Simulation summary

[PBEsol+D3(BJ)] In₃AlBa₂O₈ (P3, #143): calculated energy gap = 1.65 eV
[PBEsol] AlCu₂Ni (I4/mmm, #139): average volume per atom = 11.6 A^3/atom
[GFN1-xTB (tight binding)] wurtzite BAs (P63mc), at 16 GPa: average volume per atom = 12.0 A^3/atom [measured: BAs (F-43m) at ambient pressure: volume = 13.63 Å³/atom (diffraction)]
[HSE06] GaInMnTe₄ (I-4, #82), at the lattice parameters of MgInGaTe₄: magnetization M = 0.71 Bohr magnetons per atom
[r2SCAN] Ru₃HfSc₂Si₃ (Amm2, #38): room-temperature resistivity = 54.7 μΩ-cm
[r2SCAN] InGa3P2Sb2 (R3m): ΔEf = -0.24 eV per atom
[r2SCAN+rVV10] Au₃Ni (P4/mmm, #123): average volume per atom = 15.5 A^3/atom
[r2SCAN+D3(BJ)-ATM] BiNaK₂ (P6₃/mmc, #194), biaxially strained by -3% in the (0001) plane: average volume per atom = 36.7 A^3/atom
[r2SCAN] Zr₂Ag₄Se₃S₃ (Cm, #8) (remark: doubtful): mean clamped-ion dielectric constant = 8.560, directionally averaged long-wavelength refractive index = 2.926
[PBEsol] HfSi₅C₆ (R3, #146), biaxially strained by -1.5% in the (0001) plane: average volume per atom = 10.9 A^3/atom
[PET-OMat-S (machine-learned potential)] cadmium germanium diphosphide chalcopyrite, uniaxially strained by -0.5% along [001] (remark: without LO-TO splitting): top zone-centre optical mode = 365 cm⁻¹
[HSE06+D3] AgNCO (Cmcm, #63) (remark: doubtful: two programs disagree under rVV10): lattice constant a = 4.019 Å [measured: a = 3.88, b = 10.752, c = 5.804 Å (crystal structure redetermination, on the paper's own axes)]